Calculated properties

PET-OMat-S (machine-learned potential) run on ordered Sb2Te0.5Se0.5 (P-3m1), +1.5% uniaxial strain along [0001] finished: energy relative to the unstrained cell = 0.713 meV/atom, uniaxial stress, positive in tension = 0.500 GPa
DFT-PBE run on In6Se5S, sheet, +1% biaxial strain in its plane (remark: doubtful) finished: electron affinity = 4.65 eV
DFT (LDA) run on HfTa3C2As2 (P3m1) (remark: doubtful: it includes the strain energy of another functional's geometry) finished: energy of formation = -0.34 eV/atom
DFT-PBEsol run on In2GeSiO7 (Cm), +1.6% biaxial strain in the (001) plane finished: theoretical smallest direct gap = 2.298 eV
rev-vdW-DF2 run on AuAlS2 (P4/mmm), -1% biaxial strain in the (010) plane finished: density of states within about 0.4 eV of the Fermi level = 0.317 states/eV per atom, energy relative to the unstrained cell = 1.857 meV/atom, mean in-plane stress, positive in tension = -1.573 GPa
PET-OMat-S+D3(BJ) (machine-learned potential) run on ordered In0.25Ga0.75S (P3m1) finished: volume = 22.5 Å³/atom
PBE+U run on Sr3MnO5 (I4/mcm) finished: energy of formation = -2.68 eV/atom
LAK run on NaLaSn2O6 (P4/mmm) (remark: doubtful) finished: hole mass (harmonic mean over directions) = 2.116 m_e
SCAN run on InAuCu (Imma) finished: density of states within about 0.2 eV of the Fermi level = 0.297 states/eV per atom
rev-vdW-DF2 run on Zr2NO (R-3m), at 7.5 GPa finished: density of states within about 0.2 eV of the Fermi level = 0.378 states/eV per atom, mean Fermi velocity = 7.574 10⁵ m/s
PBE0 run on NaSnP (P63mc) finished: theoretical band gap = 1.81 eV; vs observed: band gap 0.95 eV (powder, diffuse reflectance)
rVV10 run on AlB3N4 (C2/m) finished: shortest distance from N to its first shell of neighbours = 1.445 Å, longest distance from N to its first shell of neighbours = 1.560 Å
PBE0 run on ScGaAlN3 (P3m1), on the lattice of ScInAlN3 finished: theoretical band gap = 3.26 eV
DFT-PBEsol run on Ta2Si (I4/mcm), +1.5% biaxial strain in the (001) plane finished: volume = 16.2 Å³/atom
DFT-PBEsol run on LaPt5 (P6/mmm), +1.6% uniaxial strain along [1-100], other dimensions held finished: energy relative to the unstrained cell = 3.955 meV/atom, uniaxial stress, positive in tension = 4.406 GPa
DFT-PBEsol run on LiInSe2 (Pna21), -3% biaxial strain in the (010) plane finished: hole mass (harmonic mean over directions) = 0.434 m_e, energy relative to the unstrained cell = 7.337 meV/atom, mean in-plane stress, positive in tension = -1.374 GPa